Calculated properties

[DFT-r2SCAN] Hf2Au (space group I4/mmm): volume = 20.3 A^3/atom [experimental value: volume = 20.19 Å³/atom (diffraction)]
[DFT-HSE06] orthorhombic LiMg3P3O11 (space group Pnma, no. 62): computed direct band gap = 7.47 eV
[the study of a defect (r²SCAN+rVV10, against HSE06's band edges)] zincblende magnesium telluride, Sb(Te) defect: ΔH_f of the defect at E_F = E_VBM + E_g/2 in its most favorable growth limit = 0.86 eV
[DFT-HSE06] warwickite-type MgGaO4B: computed direct band gap = 5.30 eV, computed electronic band gap E_g with SOC included = 5.28 eV
[r²SCAN+rVV10] HfHS (space group R-3m), (0001) surface: surface energy σ = 0.18 J/m^2
[DFT-r2SCAN] orthorhombic NaTiO4B (211) surface (space group Pnma, no. 62): VBM depth below vacuum = 5.85 eV
[DFT-r2SCAN] triclinic Pt3TiS4O16 (space group P1, no. 1): max. atomic moment = 1.31 Bohr magnetons, spontaneous magnetization = 0.00 T
[r²SCAN+rVV10] tetragonal intermetallic CaTlBi2 (210) surface (space group P4/mmm, no. 123): surface energy σ = 0.55 J/m^2